Simulation summary

CaCu5-type GdCo5 by WC (remark: not the ground state) => net magnetic moment 2.30 μB per atom [measured: net moment 0.29 μB/atom (at 4 K, by SQUID magnetometry, on a single crystal)]
orthorhombic WMn(010) surface (Cmm2), 4.2 Å film by DFT (PBE) => net magnetic moment 0.78 μB per atom
hexagonal VGe2 (vanadium digermanide) (P6222), (0001)-oriented surface, 10.9 Å film by DFT (PBEsol) => net magnetic moment 0.22 μB per atom
L12-ordered Fe3Pt(111) surface, 4.2 Å film by WC => net magnetic moment 2.22 μB per atom
monoclinic PdNi5 (C2/m) by DFT (PBE) => net magnetic moment 0.59 μB per atom
cubic MnZn(110) surface (Pm-3m), 10.4 Å film by DFT-LDA => net magnetic moment 1.49 μB per atom
1T-ferrous chloride, two-dimensional crystal, 3 layers by DFT-LDA => net magnetic moment 1.33 μB per atom
tetragonal BaMn2As2 (barium manganese arsenide) (I4/mmm) by AM05 (remark: not the ground state) => net magnetic moment 0.79 μB per atom